We ran SevenNet-0+D3(BJ) (machine-learned potential) on MgNd2TiO6 [P21/c] and found that its mean atomic volume is 12 Å³/atom.
We ran AM05 on the La_Ba defect (16-fold site) in Al6 Ba5 [P-6m2] (1 in every 15 substituted) and found that its DOS within ~0.4 eV of E_F is 0.700 states/eV per atom.
We ran AM05 on Ge substituting for Ga (5-fold site) in Ca2Zn4Ga3Al [C222] (1 in 9) (remark: doubtful: it includes the strain energy of another functional's geometry) and found that its substitutional energy is -0.2 eV.
When TaW [Fd-3m] is calculated with HSE06 (remark: doubtful: it includes the strain energy of another functional's geometry), the ΔE_f is -0.1 eV/atom.
We ran PBEsol on Ge1 Pd1 Pt1 [P63mc] and found that its mean atomic volume is 16 Å³/atom.
We ran PBEsol on the Cr1 K1 Na2 O4 (100) surface [I-42m] (slab thickness = 11.5 Å) and found that its work function φ is 3.3 eV.
We ran r2SCAN+SOC on the neutral V_Cl defect in a sheet of Cl4 O1 Ru1 Tl1 (supercell size: 28 atoms) (remark: doubtful) and found that its work function φ is 6.7 eV.
When Ga2 Pd1 Y2 [C2/m] is calculated with HSE06, the calculated band gap is 0.0 eV.
Experimentally, SiO2 (P42/mnm) has an optical gap of 8.75 eV (single crystal, 290 K, optical absorption threshold). When stishovite (silica) is calculated with HISS, the calculated maximum bandgap in the neighbourhood of the Fermi energy is 9.526 eV and the calculated gap between the highest occupied and lowest unoccupied levels is 9.526 eV.
When the (001) surface of NbNi4P2 [P42/mnm] (5.3 Å film) is calculated with MACE-MPA-0 (machine-learned potential), the surface energy is 2.0 J m-2.
When O16 Sn5 Ti3 [C2] is calculated with SevenNet-0 (machine-learned potential), the K_0 is 170 GPa.
When the Al1 N2 Si1 Ti4 (11-20) surface [P-6m2] (slab thickness = 4.4 Å) is calculated with HSE12s, the calculated band gap is 0.0 eV.